Simulation summary

We ran r2SCAN-L on GaIr2Zn in P4/mmm, #123 and found that its volume is 13.9 Å^3/atom.
We ran r2SCAN on Al2FeIr2PdTi2 in P-4m2, #115 and found that its volume is 14.0 Å^3/atom.
We ran PET-MAD-S 1.6 (machine-learned potential) on Ge2Si in P-3m1 and found that its volume is 21.9 Å^3/atom.
When Mg3Nb2O8 in R-3m, #166 is calculated with r2SCAN+rVV10, the volume is 11.8 Å^3/atom.
We ran TM on CTaTiZn in R3m, #160 and found that its volume is 13.8 Å^3/atom.
When AlBa2O6Ta in Fm-3m, #225 is calculated with r2SCAN+rVV10, the volume is 12.6 Å^3/atom.
When GaGePS in P3m1, #156 is calculated with rVV10, the volume is 22.6 Å^3/atom.
When CuAu-ordered CuInS2 in P-4m2 is calculated with BEEF-vdW, the volume is 22.3 Å^3/atom. Measurements on CuInS2 (I-42d) find a volume of 21.20 Å³/atom (diffraction).
We ran PET-MAD-S 1.6 (machine-learned potential) on Al3AsGa3Sb5 in P3m1, #156 and found that its volume is 28.1 Å^3/atom.
When CuF3 in R-3c, #167 (biaxially strained by +2.4% in the (10-10) plane) is calculated with PBEsol, the volume is 12.4 Å^3/atom.
When AgBaGeSr in R3m, #160 is calculated with HISS, the volume is 40.2 Å^3/atom.
When As7P5Ru3 in P1, #1 is calculated with PET-MAD-S 1.6 (machine-learned potential), the volume is 17.8 Å^3/atom.
We ran optB88-vdW on Ti3Zn2Sn in P4/mmm and found that its volume is 16.8 Å^3/atom.
We ran r2SCAN+rVV10 on CCdN2 in R-3m, #166 and found that its volume is 13.0 Å^3/atom. As measured, CCdN2 (R-3m) has a volume of 13.10 Å³/atom (diffraction).
We ran r2SCAN on GaAlN2 in I-42d and found that its volume is 10.9 Å^3/atom.
When Se2Zr in R-3m, #166 (biaxially strained by -0.75% in the (0001) plane) is calculated with PET-OMat-S+D3(BJ) (machine-learned potential), the volume is 24.8 Å^3/atom.
When Ba3O8Sb2 in R-3m, #166 (biaxially strained by +2.4% in the (0001) plane) is calculated with r2SCAN+rVV10, the volume is 17.8 Å^3/atom.
We ran r2SCAN+D3(BJ) on CdSe3Zn2 in P31m, #157 and found that its volume is 24.3 Å^3/atom.
When Ir2Zn3 in R-3m, #166 is calculated with PBEsol, the volume is 13.5 Å^3/atom.
We ran MACE-MPA-0 (machine-learned potential) on In2Ga3P3Te3 in Pmm2 and found that its volume is 27.5 Å^3/atom.
When Bi2S2Se in R-3m, #166 (+1.6% [1-100] uniaxial strain) is calculated with rVV10, the volume is 28.0 Å^3/atom.
We ran r2SCAN on MgZr3 in Pm-3m, #221 and found that its volume is 22.5 Å^3/atom.
When AsGa3N2 in I-4m2, #119 is calculated with r2SCAN, the volume is 14.6 Å^3/atom.
When ordered In0.6Al0.4P0.4Sb0.6 in R3m, #160 is calculated with HSEsol, the volume is 28.0 Å^3/atom.